compound & space group & case & experiment & method & remark & theoretical band gap [eV] \\
\hline
CoAuCuSn3 & P-3m1 & (10-10) surface, 3.5 Å film & - & HSE06 & - & 0.00 \\
alpha-LiGaO$_{2}$ & - & - & LiGaO2 (Pna21): band gap = 5.6 eV (powder, optical band gap) & DD-RSH-CAM & - & 7.47 \\
(100) orthorhombic LaScAl$_{2}$O$_{6}$ surface & Imm2 & 5.3 Å film & - & PBEsol & doubtful: the cells may differ in a second way, such as a distortion that only some of them made, so their differences needn't come from the stated change & 3.20 \\
La2TaN3O & Immm & (100) surface, 7.9 Å film & - & PBEsol & - & 1.02 \\
(100) tetragonal SrCoSi surface & P4/nmm & 5.8 Å film & - & r2SCAN+rVV10 & - & 0.00 \\
(010) monoclinic ordered Sc$_{2}$S$_{2.5}$Se$_{0.5}$ surface & C2/m & 7.4 Å film & - & HSE06 & - & 2.46 \\
InSb & - & (110) film, about 8 Å thick, with N for the outermost Sb & - & HISS & - & 0.00 \\
Pt3Cu4 & R3m & (11-20) surface, 5.3 Å film & - & PBEsol & - & 0.00 \\
Hf5Te4 & I4/m & (101) surface, 7.0 Å film & - & PBEsol & - & 0.00 \\
RuNiCuAl2 & I4mm & (100) surface, 8.9 Å film & - & LDA & - & 0.00 \\
BaH4O2Br2 & C2/c & (001) surface, 15.2 Å film & - & LDA & - & 4.15 \\
(11-20) rhombohedral YPt$_{2}$Al surface & R-3m & 4.3 Å film & - & HSEsol & - & 0.00 \\
(001) orthorhombic Ti$_{2}$MoGe$_{2}$Si$_{4}$ surface & C222 & 13.1 Å film & - & HSE06 & - & 0.00 \\
CoAu2Zn5 & I4/mmm & (100) surface, 9.8 Å film & - & HSE06 & - & 0.00 \\
(110) tetragonal GeTe$_{2}$ surface & I-42d & 20.5 Å film & GeTe2 (amorphous): optical gap = 0.85 eV (film, as-deposited by vacuum evaporation, Tauc plot) & HSEsol+SOC & - & 0.28 \\
monoclinic Mg$_{2}$ZnHg$_{7}$S$_{6}$Se$_{4}$ & C2 & - & - & HSE06 & - & 1.04 \\